DFT results

- Ca2FeMoSb4 (P-4m2, tetragonal), external pressure of 6 GPa: revTPSS computed band gap Eg 0.00 eV
- Be5Pd (F-43m, cubic), +1% biaxial strain parallel to (110), zero out-of-plane strain: DFT-PBE mean NN distance 2.246 Å, shortest Be–neighbor distance in the first coordination shell 2.115 Å, longest Be bond length in the first coordination shell 2.619 Å
- PbHgSeTe (P3m1, trigonal): MACE-MPA-0 (machine-learned potential) frequency of the lowest Γ-point optical mode (negative values denote imaginary frequencies) 18.04 1/cm
- Cd3HgTe4 (Pm), -1.5% uniaxial strain along [010]: DFT-r2SCAN computed band gap Eg 0.57 eV [experiment: Cd0.75Hg0.25Te (alloy, F-43m): optical gap = 1.15 eV (film, electrodeposited as x = 0.72, annealed at 300 C with Hg loss, optical absorption)]
- chromium dibromide (CrBr2) (P-3m1, trigonal), external pressure of 3 GPa: DFT (LDA) net spin moment 1.33 μ_B/atom
- HgZn2Sn (F-43m, cubic), external pressure of 3 GPa: DFT-PBEsol (remark: doubtful) electronic density of states near the Fermi level (within about 0.2 eV) 0.362 states/eV per atom
- CrTiNbN3 (P-3m1, trigonal): RPBE net spin moment 0.36 μ_B/atom
- zinc metasilicate (ZnSiO3) (R32, rhombohedral), [0001] axis strained uniaxially by -3%: MACE-MPA-0 (machine-learned potential) mean atomic volume 9.0 Å3/atom [experiment: unstrained ZnSiO3 (C2/c): volume = 11.05 Å³/atom (diffraction)]
- PbTaGe2 (Pmm2): DFT-PBEsol (remark: doubtful) electronic density of states near the Fermi level (within about 0.2 eV) 0.405 states/eV per atom
- CdB2CSi (Ima2), at 9 GPa: DFT-PBE computed band gap Eg 0.00 eV
- TaNbO5 (P1, triclinic): r2SCAN+D3(BJ)-ATM (remark: doubtful) electron effective mass 2.28 mₑ
- NaPd3 (I4/mmm, tetragonal), +1% (001) biaxial strain: PET-OMat-S (machine-learned potential) mean atomic volume 16.3 Å3/atom